First-principles data

Q: What does PBEsol give for BaN2Sn (space group P4/nmm) (with the lattice vectors of BaTiN2) (remark: without LO-TO splitting)?
A: The highest-frequency Γ mode without LO–TO splitting is 708 1/cm.

Task: estimate the SevenNet-l3i5 (machine-learned potential) result for Ta2MoPt (space group Fm-3m).
Answer: E_form -0.4 eV/atom

Q: What does PBEsol give for Li2PtSn (space group F-43m)?
A: The E_form is -0.7 eV/atom.

Q: What does r²SCAN+D4 give for Cs4AgAuPAs (space group Cm) (remark: doubtful: it includes the strain energy of another functional's geometry)?
A: The enthalpy of mixing ΔH_mix from the Amm2 end members Cs4Ag2PAs and Cs4Au2PAs is -1.107 meV atom⁻¹.

Q: What does PBEsol give for ordered Sn0.4Si0.6 (space group Imm2) (pressure: 1.5 GPa) (remark: without LO-TO splitting)?
A: The highest-frequency Γ mode without LO–TO splitting is 448 1/cm.

Q: What does r²SCAN give for CSi (space group I212121) (biaxial ε∥ = -1%, (001) plane)?
A: The total energy per atom referenced to zero strain is 2.294 meV atom⁻¹ and the average of the two in-plane principal stresses (tension taken as positive) is -3.312 GPa.

Q: What does PBEsol give for In2PtRh (space group P4/mmm)?
A: The lowest q = 0 optical phonon frequency ν_opt (minus sign if imaginary) is 81.72 1/cm, the phonon-limited in-plane resistivity ρab at room temperature is 11.14 μΩ-cm, the phonon-induced electrical resistivity in the c direction at room temperature is 5.896 μΩ-cm, the e-ph coupling constant is 0.290 and the electronic MFP λe (T = 300 K) is 17.67 nm.

Q: What does PBEsol give for CTaZr3 (space group Pm-3m)?
A: The E_form is -0.2 eV/atom.

Task: estimate the PET-OMat-S+D3(BJ) (machine-learned potential) result for I2Se2Ti (space group C2/m).
Answer: Hill-averaged shear modulus GH 10.86 GPa, E_Hill 27.48 GPa and ν (Hill average) 0.266

Task: estimate the CAM-B3LYP result for KLuSe2 (space group P-3m1).
Answer: calculated bandgap 5.7 eV

Task: estimate the HSE06+D3(BJ) result for Ag2Cl6Zr (space group R-3) (biaxial ε∥ = +2%, (0001) plane).
Answer: calculated bandgap 4.1 eV

Task: estimate the PBEsol result for IrLaYZn (space group F-43m).
Answer: lowest q = 0 optical phonon frequency ν_opt (minus sign if imaginary) 58.72 1/cm, e-ph coupling constant 0.541 and electronic MFP λe (T = 300 K) 4.551 nm

Q: What does MACE-MPA-0 (machine-learned potential) give for Hf3In2Al (space group P4/mmm)?
A: The lowest q = 0 optical phonon frequency ν_opt (minus sign if imaginary) is 62.70 1/cm.

Q: What does PET-OMat-S (machine-learned potential) give for NiAlGa (space group Amm2)?
A: The V/N is 15 Å³/atom.

Experimentally, Li2S (Fm-3m) has a formation enthalpy of -441.4 kJ/mol, or -1.525 eV/atom (298.15 K).
Task: estimate the PBEsol result for Li2S (space group Pnma).
Answer: E_form -1.3 eV/atom

Q: What does N12 give for ZnIn2SnN4 (space group I-4) (+6.75% shear strain between [100] and [001])?
A: The total energy per atom referenced to zero strain is 19.01 meV atom⁻¹ and the shear stress is 6.287 GPa.

Task: estimate the LDA result for RbKZn2Sb2 (space group P-3m1).
Answer: calculated bandgap 0.4 eV

Q: What does LDA give for B7NP6 (space group I-4m2)?
A: The effective mass of electrons is 0.34 m₀.

Task: estimate the r²SCAN result for HfZr3N4 (space group Pmmm).
Answer: V/N 12 Å³/atom

Task: estimate the HSE06 result for Cu3V (space group Pm-3m).
Answer: V/N 13 Å³/atom

Task: estimate the PBEsol result for Br2ClCs2I3S (space group Fmm2).
Answer: reciprocal of the direction-averaged inverse hole effective mass 0.747 m₀, Hill-averaged shear modulus GH 5.95 GPa, E_Hill 15.20 GPa, maximum phonon frequency at Γ (simulation cell) 287.6 1/cm, enthalpy of mixing ΔH_mix from the I4/mmm end members Cs2SCl4Br2 and Cs2SI4Br2 10.51 meV atom⁻¹ and ν (Hill average) 0.276

Q: What does AM05 give for C15 Cr2Zr (space group Fd-3m)?
A: The E_form is 0.0 eV/atom.

In the lab, BrS (Aea2) at ambient pressure shows a volume of 30.02 Å³/atom (diffraction).
Task: estimate the r²SCAN+rVV10 result for BrS (space group Aea2) (pressure: 4 GPa).
Answer: V/N 23 Å³/atom

Q: What does BEEF-vdW give for Cd2PbSe4Zn (space group Pm)?
A: The reciprocal of the direction-averaged inverse hole effective mass is 0.777 m₀.